Task: estimate the HSE06 result for trigonal Hf2NbC3 in P-3m1.
Answer: calculated band gap 0.00 eV

Task: estimate the HSE06 result for tetragonal InGa2Ge in P4/mmm.
Answer: calculated band gap 0.00 eV

Task: estimate the LAK result for hexagonal FeGe in P6/mmm (+3% biaxial strain in the (10-10) plane, other dimensions held).
Answer: calculated band gap 0.00 eV
In the lab, unstrained FeGe (hexagonal kagome (CoSn type), P6/mmm) shows a band gap of 0 eV (metallic, no gap).

Task: estimate the r2SCAN result for hexagonal HfCuSn in P6_3mc (uniaxial strain ε = +1% along [1-100]).
Answer: calculated band gap 0.00 eV

Task: estimate the rev-vdW-DF2 result for orthorhombic BAl2P3 in Immm.
Answer: calculated band gap 0.00 eV

Q: What does TM give for YInS2 in R-3m (on the lattice of ScInS2)?
A: The calculated band gap is 0.34 eV.

Task: estimate the r²SCAN+D3(BJ) result for trigonal Hf3PtSe8 in P-3m1 (under biaxial strain of +1.6% in the (0001) plane).
Answer: calculated band gap 0.51 eV

Q: What does HSE06 give for tetragonal Sr2CaGaN3 in P4/mmm (+3.6% [110]/[001] shear strain)?
A: The calculated band gap is 0.40 eV.

Task: estimate the OFR2 result for Ta3S in Pm-3n.
Answer: calculated band gap 0.00 eV

Q: What does SCAN give for tetragonal Ir3Li in P4/mmm (lattice parameters set to Ir3Zn values)?
A: The calculated band gap is 0.00 eV.

Q: What does rVV10 give for trigonal In2GaTeSe2 in P3m1 (uniaxial strain ε = -1.6% along [11-20]) (remark: doubtful: the gap is so narrow that the bands may be crossed or inverted)?
A: The calculated band gap is 0.10 eV.

Task: estimate the r²SCAN+D3(BJ)-ATM+SOC result for orthorhombic Bi2SiO5 (bismuth metasilicate) in Cmc2_1 (uniaxial strain ε = -2% along [100]).
Answer: calculated band gap 2.87 eV

Task: estimate the WC result for tetragonal germanium(IV) oxide (uniaxial strain ε = -1% along [110]).
Answer: calculated band gap 1.78 eV
As measured, unstrained GeO2 (rutile, P42/mnm) has a band gap of 4.68 eV (10 K, optical absorption).

Task: estimate the HSE06+D3(BJ) result for monoclinic In2SeS in Cm (+2% strain along the [010] axis, no transverse cell relaxation).
Answer: calculated band gap 1.87 eV

Task: estimate the optB88-vdW result for tetragonal SrMgPt2Sn in I-4m2.
Answer: calculated band gap 0.00 eV

Q: What does r²SCAN0 give for orthorhombic Bi2OS2 in Ibam?
A: The calculated band gap is 2.91 eV.
When Bi2OS2 (P4/nmm) is measured, the optical gap is 0.99 eV (from a Tauc plot that assumes a direct transition, at an unstated temperature, by diffuse reflectance, on a powder).

Task: estimate the WC result for cubic ZrNbF6 in Fm-3m (lattice parameters set to TiNbF6 values) (remark: doubtful: a missing or small moment may come from starting with too little spin, or none).
Answer: calculated band gap 0.00 eV

Q: What does MGGAC give for triclinic BeAl2Te3Se in P1 (uniaxial strain ε = +1.5% along [100])?
A: The calculated band gap is 2.61 eV.

Task: estimate the HSE06 result for monoclinic BeCdZn2Te4 in Cm.
Answer: calculated band gap 2.23 eV

Task: estimate the HSE06 result for Cu3Te2 in P4mm (on the lattice of Ag3Te2).
Answer: calculated band gap 0.00 eV

Q: What does optB88-vdW give for NiAs-type IrSn in P63/mmc (+1.5% biaxial strain in the (11-20) plane, other dimensions held)?
A: The calculated band gap is 0.00 eV.

Task: estimate the MS0 result for tetragonal Ba2SbZnN in P4/mmm.
Answer: calculated band gap 0.00 eV

Task: estimate the HSEsol result for tetragonal Ta3Nb4 in I4/mmm.
Answer: calculated band gap 0.00 eV

Task: estimate the r²SCAN+SOC result for YZr3 in P4/mmm.
Answer: calculated band gap 0.00 eV